Task: estimate the HSE06@PBE result for the (010) facet of monoclinic CdHgZnS3 (cadmium mercury zinc sulfide) (Cm, monoclinic) (4.1 Å film).
Answer: calculated minimum vertical band gap 2.859 eV

Experiment gives bulk HfO2 (monoclinic, P21/c) a smallest direct gap of 5.61 eV (powder, 300 K, diffuse reflectance).
Task: estimate the rSCAN result for the monoclinic hafnium oxide (010) surface (P21/c, monoclinic) (10.3 Å film).
Answer: calculated minimum vertical band gap 2.194 eV

Q: What does HSEsol give for the (100) surface of InGaAsSb (Pmm2) (10.9 Å film)?
A: The calculated minimum vertical band gap is 1.017 eV.

Q: What does GGA-PBE give for the (11-20) surface of Ga2Al3As5 (R3m) (8.1 Å film)?
A: The calculated minimum vertical band gap is 1.493 eV.

Task: estimate the HSE06@PBE result for the tetragonal LaSi2NbO8 (100) surface (I-4m2, tetragonal) (6.9 Å film).
Answer: calculated minimum vertical band gap 4.657 eV

Task: estimate the PBE0@PBE result for a (010)-oriented slab of calcium fluoride (about 8 Å thick, with Cl for the outermost F).
Answer: calculated minimum vertical band gap 5.870 eV

Experimentally, bulk SiO2 (P42/mnm) has an optical gap of 8.75 eV (single crystal, 290 K, optical absorption threshold).
Q: What does HSE06 give for the (0001) facet of quartz (silica) (P3221, trigonal) (5.5 Å film)?
A: The calculated minimum vertical band gap is 5.278 eV.

Q: What does LDA give for Bi3SbSe2Te4 (Cm)?
A: The calculated minimum vertical band gap is 0.257 eV.

Task: estimate the HSE06 result for the orthorhombic PbSi2C3 (100) surface (Imm2, orthorhombic) (8.2 Å film) (remark: doubtful: the step to a band edge, which was taken from another method's bands, may not hold here).
Answer: calculated minimum vertical band gap 0.680 eV

In the lab, In3PAs2 (alloy, F-43m) shows a band gap of 0.7 eV (0 K, transmission edge and photoluminescence).
Task: estimate the HSE06 result for In3PAs2 (P3m1).
Answer: calculated minimum vertical band gap 0.716 eV

When bulk HfSe2 (1T, P-3m1) is measured, the smallest direct gap is 2.02 eV (reflectivity).
Task: estimate the GGA-PBE result for the monoclinic hafnium diselenide (001) surface (P21/c, monoclinic) (9.9 Å film).
Answer: calculated minimum vertical band gap 1.055 eV

Q: What does rev-vdW-DF2 give for a freestanding sheet of tetragonal MgPbO2 (magnesium lead oxide) (P4mm, tetragonal) (2 layers)?
A: The calculated minimum vertical band gap is 2.430 eV.

Task: estimate the GGA-PBE result for Al3As2Sb (Imm2).
Answer: calculated minimum vertical band gap 1.173 eV

Measurements on bulk WS2 (P63/mmc) find a smallest direct gap of 1.97 eV (spectroscopic ellipsometry).
Q: What does HSE06@PBE give for a freestanding sheet of 2H-tungsten disulfide (3 layers)?
A: The calculated minimum vertical band gap is 2.292 eV.

Task: estimate the r²SCAN+D3(BJ) result for a freestanding sheet of monoclinic Sb4Se3Te3 (Pm, monoclinic) (1 layer).
Answer: calculated minimum vertical band gap 0.871 eV

Q: What does revPBE+D3(BJ) give for a freestanding sheet of rhombohedral InSbTe3 (R3m, rhombohedral) (2 layers) (remark: doubtful: the gap is so narrow that the bands may be crossed or inverted)?
A: The calculated minimum vertical band gap is 0.651 eV.

Q: What does r²SCAN+D3(BJ) give for a freestanding sheet of rhombohedral InGaSe2 (indium gallium selenide) (R3m, rhombohedral) (3 layers)?
A: The calculated minimum vertical band gap is 1.115 eV.

Task: estimate the HSEsol result for the beta-thorium tetrachloride (110) surface (9.0 Å film).
Answer: calculated minimum vertical band gap 5.456 eV

When bulk Cu2GeSe3 (Imm2) is measured, the band gap is 0.78 eV.
Q: What does GGA-PBEsol give for the orthorhombic copper germanium selenide (100) surface (Imm2, orthorhombic) (4.0 Å film)?
A: The calculated minimum vertical band gap is 0.537 eV.

Measurements on bulk CdO (rocksalt, Fm-3m) find a smallest direct gap of 2.35 eV (direct optical gap).
Task: estimate the HSE06 result for the (001) surface of CdO (Fm-3m) (11.8 Å film).
Answer: calculated minimum vertical band gap 2.339 eV

In the lab, bulk SnSe2 (P-3m1) shows a smallest direct gap of 1.62 eV (optical measurement).
Q: What does PBE+D3(BJ) give for a freestanding sheet of 1T-tin diselenide (P-3m1, trigonal) (5 layers)?
A: The calculated minimum vertical band gap is 0.854 eV.

Task: estimate the HSE03 result for a (110)-oriented slab of indium arsenide (about 9 Å thick, with Sb for the outermost As).
Answer: calculated minimum vertical band gap 1.151 eV

Task: estimate the GGA-PBE result for orthorhombic Ga2AlSb3 (gallium aluminum antimonide) (Imm2, orthorhombic).
Answer: calculated minimum vertical band gap 0.191 eV

Task: estimate the r²SCAN result for the (11-20) surface of Y3AlN4 (R-3m) (8.3 Å film).
Answer: calculated minimum vertical band gap 0.879 eV